Formula & Symmetry & Method & Result & observed \\
\hline
LaAgSb2 & P4/nmm & r²SCAN+rVV10 & bandgap calculated with spin–orbit coupling (SOC) 0.00 eV & band gap = 0 eV (a metal, no gap) \\
Sr$_2$RhSi & R3m & r²SCAN+rVV10 & spectral reflectance R(λ) at 450 nm 54 %; spectral reflectance R(λ) at 550 nm 47 %; spectral reflectance R(λ) at 633 nm 65 %; spectral reflectance R(λ) at 650 nm 64 % & - \\
TiMoZn$_2$ & P4/mmm & r²SCAN & E$_{form}$ -0.1 eV/atom & - \\
BaAg(CO$_3$)$_2$ & C2/c & r²SCAN & shortest C–O bond length 1.26 angstrom; shortest Ag–O bond length 2.18 angstrom; shortest Ba–O bond length 2.71 angstrom & - \\
La$_2$Pd$_4$InSi$_3$ & P-4m2 & r²SCAN & abs(C$_Q$) for In 186 MHz; highest zero-field quadrupole resonance frequency of the In nuclei 31.0 MHz & - \\
Mg4Pd3In8 & P-4m2 & r²SCAN & electronic DOS at the Fermi energy 0.36 per eV per atom & - \\
Na$_2$YMoO$_4$(PO$_4$) & Ibca & r²SCAN+SOC & valence-band spin splitting Δ$_v$ 0.00 meV; VB spin-splitting coefficient α 0.00 eV Å; conduction-band spin splitting 0.00 meV; conduction-band spin-splitting constant α 0.00 eV Å & - \\
IrSF & R3m & r²SCAN+rVV10 shifted to the HSE06 gap & calculated E$_{onset}$ − E$_g$ 0.96 eV; photon energy hν at the 10 per micron onset of direct absorption 3.45 eV; direct-transition absorption coefficient α(589 nm) 0.00 per μm; theoretical maximum power conversion efficiency of a 0.5 μm thick solar cell from direct absorption 1.4 % & - \\
K$_2$CaCoF$_6$ & P2/m & r²SCAN+U & DOS effective mass m$_d$* of the conduction band 28 m0; conduction-band effective DOS at 300 K 3.8e+21 cm^-3; energy offset of the next same-spin conduction band 0.65 eV; valence-band density-of-states effective mass 24 m0; valence-band effective DOS at 300 K 2.9e+21 cm^-3; energy separation to the next valence band of the same spin 0.05 eV & - \\
NiRh$_4$ZnIn$_2$ & P4/mmm & r²SCAN & avg. Bader vol. (Ni) 11.4 Å^3; avg. Bader vol. (Rh) 16.9 Å^3; avg. Bader vol. (Zn) 11.2 Å^3; avg. Bader vol. (In) 13.8 Å^3 & - \\
Na$_2$TlSbCl$_6$ & R3 & HSE & calculated band gap E$_g$ 4.1 eV & - \\
Rb$_2$PrHoO$_4$ & P2/m & r²SCAN & electron band mass 0.63 m0 & - \\